SCAN run on NaNbS₂ (space group P6₃/mmc) finished: calculated energy gap = 0.80 eV
MS2 run on LiAg₃Pd₂H₄ (space group Amm2), uniaxial ε_[100] = +2%, ε⊥ = 0 finished: calculated energy gap = 0.00 eV
PBE+D3(BJ) run on alpha-cuprous aluminum tetrachloride, uniaxial strain ε = +0.5% along [001] finished: calculated energy gap = 2.61 eV; vs observed: unstrained CuAlCl4 (P-42c): optical gap 4.3 eV (powder, diffuse reflectance edge)
PBE+D3 run on Ca₄NSbBr₂ (space group I4̄m2) finished: calculated energy gap = 1.54 eV
PBE+rVV10L run on barium stannate (space group Imma) finished: calculated energy gap = 0.81 eV; vs observed: BaSnO3 (cubic perovskite, Pm-3m): band gap 2.99 eV (single crystal, 298 K, indirect, melt-grown, undoped, optical absorption)
vdW-DF-C09 run on TaNb₃S₈ (space group P2/m), (001) in-plane biaxial strain of +2% finished: calculated energy gap = 0.00 eV
LDA run on Zn2SSe (space group R3m) finished: calculated energy gap = 1.29 eV
r2SCAN run on B4 magnesium oxide finished: calculated energy gap = 4.14 eV; vs observed: MgO (rock-salt, Fm-3m): band gap 7.8 eV (approximate)